Calculated properties

orthorhombic AgC4As3 (Ima2) was studied in HSE06+D3(BJ), where its calculated energy gap equals 0.00 eV. Within M08-HX, tetragonal ZrGeO4 (I-4m2) is found to have a calculated energy gap of 8.50 eV. Within SCAN, tetragonal Ba2Zr2S5 (P4/mmm) is found to have a calculated energy gap of 0.00 eV. Within HSE06, SrLaNaSTe2 (Cmcm) (on the lattice of SrLaAgSTe2) is found to have a calculated energy gap of 1.60 eV. Within PBEsol, orthorhombic Fe3GaN (Cmcm) is found to have a calculated energy gap of 0.00 eV. monoclinic Cr2TiTe2Se2 (Cm) was studied in PBEsol+DMFT, where its calculated energy gap equals 0.00 eV. Within r2SCAN, monoclinic Cd2SnHg3Te6 (Cm) (at 2 GPa) is found to have a calculated energy gap of 0.00 eV. monoclinic Cu2Ni3Sn2 (C2/m) (+0.75% biaxial strain in the (001) plane) was studied in PBEsol, where its calculated energy gap equals 0.00 eV. tetragonal Mn2CuCoSe4 (P-42m) was studied in optB88-vdW (remark: doubtful), where its calculated energy gap equals 0.00 eV. tetragonal Pd6AuCu (P4/mmm) (-2.4% uniaxial strain along [001]) was studied in r2SCAN+SOC, where its calculated energy gap equals 0.00 eV. tetragonal Zr5Au3 (P4/mmm) was studied in HSE06, where its calculated energy gap equals 0.00 eV. Within PBEsol, VSi2C3 (P3m1) (at 6 GPa) is found to have a calculated energy gap of 0.00 eV. Within HSE06, tetragonal YPdAl5 (P4/mmm) (+0.5% uniaxial strain along [100]) is found to have a calculated energy gap of 0.00 eV. 2H-InAs (+3% uniaxial strain along [0001], other dimensions held) was studied in HSE06, where its calculated energy gap equals 0.23 eV. Experimentally, InAs (wurtzite, P63mc) has a band gap of 0.48 eV (nanostructure, 10 K, polarized photocurrent spectroscopy). Within SCAN+rVV10, trigonal TlSnSbBr6 (P312) (on the lattice of TlGeSbBr6) is found to have a calculated energy gap of 1.74 eV. Within r2SCAN+D3(BJ), Mg2V2O7 (P-1) (-1.5% biaxial strain in the (001) plane) is found to have a calculated energy gap of 3.43 eV.